Within DFT (r2SCAN), Sn3GeSi3 (space group No. 8) is found to have a volume per atom of 26.3 Å³ per atom.
In experiments on unstrained TaCo3 (Pm-3m), the volume is 12.36 Å³/atom (diffraction). L12 TaCo3 (space group No. 221) (biaxially strained by +1.5% in the (111) plane) was studied in CHGNet 0.3.0 (machine-learned potential), where its volume per atom equals 12.3 Å³ per atom.
Ga3Al3As5P (space group No. 156) was studied in DFT (PBE), where its volume per atom equals 23.2 Å³ per atom.
Within SevenNet-l3i5 (machine-learned potential), TiNbO4 (space group Pmn21) is found to have a volume per atom of 11.5 Å³ per atom.
YTaAg3Ga3 (space group No. 115) was studied in DFT (PBEsol), where its volume per atom equals 17.9 Å³ per atom.
TiTa2Nb2N5 (space group No. 160) was studied in PET-OMAD-S (machine-learned potential), where its volume per atom equals 10.3 Å³ per atom.
Within PET-MAD-S 1.6 (machine-learned potential), ordered Hf0.5Zr0.5N (space group No. 187) is found to have a volume per atom of 11.8 Å³ per atom.
Ti3GeO8 (space group No. 156) (biaxially strained by +1% in the (11-20) plane) was studied in MACE-MPA-0 (machine-learned potential), where its volume per atom equals 24.1 Å³ per atom.